PBE predicts that ZrCr6Ge6 in P6/mmm has a magnetization M of 0.00 Bohr magnetons per atom. r2SCAN gives VCrCuO₄ in Imma a magnetization M of 0.00 Bohr magnetons per atom. Measurements on ScFe2 (P63/mmc) find a saturation moment per atom of 0.7733 μB (powder, 4 K, magnetometry). PBEsol predicts that ScFe2 in Fd-3m has a magnetization M of 0.84 Bohr magnetons per atom. PBE predicts that NiPd₂Co in P4/mmm has a magnetization M of 0.83 Bohr magnetons per atom. r2SCAN gives SnCoO₃ in R3̄ a magnetization M of 0.00 Bohr magnetons per atom. B3LYP gives Bi₂MnSr in I4̄m2 (uniaxial strain ε = +0.75% along [110]) a magnetization M of 0.00 Bohr magnetons per atom. PBE+U predicts that VTaTi₂O₈ in Cmm2 has a magnetization M of 0.17 Bohr magnetons per atom. PBE predicts that NiCoFe₂ in R3m has a magnetization M of 1.84 Bohr magnetons per atom. PBE gives MnLiSeTe in Cm (uniaxial strain ε = -1.5% along [100]) a magnetization M of 0.00 Bohr magnetons per atom. PBEsol gives FeMo₄Se₈ in F4̄3m a magnetization M of 0.27 Bohr magnetons per atom. Experimentally, unstrained CrNaSe2 (R-3m) has a saturation moment per atom of 0.75 μB (single crystal, in a saturating field, 2 K, SQUID magnetometry). PW91 predicts that CrNaSe₂ in R3̄m ((0001)-plane biaxial strain: +3%) has a magnetization M of 0.75 Bohr magnetons per atom. r2SCAN gives Mg2CrMn2O8 in Pmn21 a magnetization M of 0.62 Bohr magnetons per atom.